Computed values

C10H4N2S2 [P-1], +1% equibiaxial strain in (010), other strain components zero by HSE06+D3 => mean nearest-neighbor separation 1.235 Å, smallest first-neighbour distance of nitrogen 1.158 Å, largest N–ligand distance in the first coordination shell 1.158 Å
LiLu2NbO6 [P21/c], +1.6% biaxial strain in the (010) plane, other dimensions held by HISS+SOC => calculated E_g 5.95 eV
C12H4N2Se2 [P-1] by SG4 => CBM effective mass 1.85 m_e
C8H12 [C2/c], at 6 GPa by GLLB-SC => directionally averaged hole effective mass (harmonic mean) 4.994 m_e
C28H20N2O2S2 [P21/c], at 1 GPa by rVV10 => cell volume per atom 9.3 A^3/atom [experiment: C28H20N2O2S2 (P21/c) at ambient pressure: volume = 10.08 Å³/atom (123 K, diffraction)]
Pb3Mg5S8 [P3m1] by r²SCAN => cell volume per atom 26.6 A^3/atom
Ca8Zn6AlCd [Cmmm] by SevenNet-l3i5 (machine-learned potential) => cell volume per atom 25.7 A^3/atom
CdLaAu2Zn2 [P-3m1], uniaxially strained by +0.75% along [11-20] by PBEsol => DOS near E_F (about ±0.2 eV) 0.542 states/eV per atom, strain energy per atom 0.423 meV/atom, σ_uniaxial (tensile > 0) 0.760 GPa
SbI3 [P-31m], cell parameters taken from RuI3 by r²SCAN+rVV10 => shear modulus (VRH average) 20.68 GPa, VRH-averaged elastic modulus E 55.30 GPa, elastic tensor component C11 89.27 GPa, elastic tensor component C12 37.43 GPa, elastic tensor component C13 43.05 GPa
MgCd3Se2Te2 [P3m1] by PBEsol => cell volume per atom 31.0 A^3/atom
ZrGeO4 [Cm] by HSE06 => calculated direct gap E_g,dir 5.037 eV
YAlC [Cmcm] by PET-MAD-S 1.6 (machine-learned potential) => bulk modulus B 96 GPa
HfZrSiSe6 [P3m1] by PBEsol => cell volume per atom 20.8 A^3/atom
ZrTiFe2Ir2In2 [P-4m2] by PBEsol => cell volume per atom 15.2 A^3/atom
Hf6SnBi2 [P-62m], uniaxially strained by +3% along [0001], zero transverse strain by r²SCAN => calculated E_g 0.00 eV
CuCd2InS4 [Cm] by HSE12 => calculated E_g 1.50 eV
Zr2Pd2InBi [I-42d] by PBEsol+DMFT => long-time d-shell moment in the paramagnet (maximum over sites) 0.005 Bohr magnetons, largest instantaneous d-shell magnetic moment 0.795 Bohr magnetons
Zr2IrNiGe4 [Pm], -1.5% uniaxial strain along [001] by PBEsol+DMFT => long-time d-shell moment in the paramagnet (maximum over sites) 0.045 Bohr magnetons, largest instantaneous d-shell magnetic moment 1.010 Bohr magnetons, effective mass enhancement 1.027
Al5P2BiSb2 [R3m] by r²SCAN => directionally averaged hole effective mass (harmonic mean) 0.197 m_e
GaAl3Sb4 [P-43m] by HSE06@PBE => calculated E_g 1.02 eV
Ni2AuIn [P42/mmc] by r²SCAN => D_calc 12.35 g/cc, mean nearest-neighbor separation 2.656 Å, lattice parameter a 6.199 Å, c-axis length 6.009 Å
Y4CoNi3Ga8 [Cm] by SevenNet-l3i5 (machine-learned potential) => cell volume per atom 17.4 A^3/atom
Ba2BiSb3S8 [Cm] by MACE-MPA-0+D3(BJ) (machine-learned potential) => cell volume per atom 27.5 A^3/atom
SrY2S3 [P-3m1], P-3m1 (form 2) before relaxation by PBEsol => DOS near E_F (about ±0.2 eV) 0.330 states/eV per atom, E − E(P-3m1, form 1) -3.190 meV/atom